Computed values

Formula	Space group	System	Method	Remark	Result	experiment
NbW2CrP2	P4mm	point defect Hf_Nb, 1-in-4 replacement	r2SCAN	-	average DOS within approximately ±0.4 eV of the Fermi level 0.462 states/eV per atom	-
WRuN	P4/nmm	neutral point defect V_Ru, 24 atoms per supercell, pure elements as reference	r2SCAN	-	formation energy 1.63 eV	-
Cu4SnN4	P-43m	point defect C_N, 25% C-doped	WC	-	average DOS within approximately ±0.4 eV of the Fermi level 0.617 states/eV per atom	-
Al2BP3	Pm	-	r2SCAN	-	theoretical E_gap 1.22 eV	-
3R-MoSSe	R3m	-	LDA	-	theoretical width of the largest electronic gap close to EF 0.621 eV; theoretical HOMO-LUMO gap 0.621 eV	MoSSe (P3m1): band gap = 1.96 eV (film, 1 layer, 13 K, scanning tunnelling spectroscopy)
Al2Cu	P-3m1	-	PBEsol	doubtful	average DOS within approximately ±0.4 eV of the Fermi level 0.253 states/eV per atom	-
Li2Zn2PAs	R3m	-	LDA	doubtful: it includes the strain energy of another functional's geometry	formation energy from the elements -0.47 eV per atom	-
half-Heusler YNiSb	-	-	PBEsol	-	V/N 20.6 Å³ per atom	volume = 20.96 Å³/atom (diffraction)
NaAuPb	Fmmm	-	PET-OMAD-S (machine-learned potential)	-	polycrystalline shear modulus in the Voigt-Reuss-Hill approximation 10.30 GPa; Young's modulus (Voigt–Reuss–Hill average) 28.65 GPa	-
Te4Se5	P1	-	r2SCAN	doubtful: it includes the strain energy of another functional's geometry	formation energy from the elements -0.01 eV per atom	-
ZnAl3C3	R3m	point defect Cd_Zn, 25% Cd-doped	r2SCAN	doubtful	average DOS within approximately ±0.4 eV of the Fermi level 0.390 states/eV per atom	-
LiNbO3-type magnesium titanate	R3c	-	PBEsol	-	static dielectric constant ε0 23.4	MgTiO3 (R-3): static permittivity = 17